hcp Ru (P63/mmc), +1.12% shear strain between [1-100] and [0001]; DFT (PBEsol); calculated band gap 0.0 eV [experiment: unstrained Ru (P63/mmc): band gap 0 eV (a metal, no gap)]
Ag4AuHf (#216), lattice parameters set to HfAuCu4 values; SG4; calculated band gap 0.0 eV
TiMoZrHfO8 (#16), ε = +1.6% along [010], all other strain components zero; HSE06 hybrid DFT; calculated band gap 2.0 eV
Cu2AgAlNi12 (#2), -1.5% (010) biaxial strain; HSE06 hybrid DFT; calculated band gap 0.0 eV
SnCdAsSb (#9), -1% uniaxial deformation along [001]; optPBE-vdW; calculated band gap 0.0 eV
BaCuAsF (P4/nmm); HSE06 hybrid DFT; calculated band gap 0.0 eV
Be2Si2P3Bi (#5); HSE06 hybrid DFT; calculated band gap 1.0 eV
Ga3In3P2As4 (#156), +1.6% (11-20) biaxial strain; SG4; calculated band gap 0.0 eV
InScK2O4 (#187), +1% (0001) biaxial strain; HSE06 hybrid DFT; calculated band gap 3.9 eV
Ga2PdPt3Y2 (#156); MS-B86bl; calculated band gap 0.0 eV
anti-Ruddlesden-Popper Sr4Sb2O; HSE06 hybrid DFT; calculated band gap 1.5 eV
Ga3AlSe3S (P3m1); HSE06+D3(BJ); calculated band gap 1.8 eV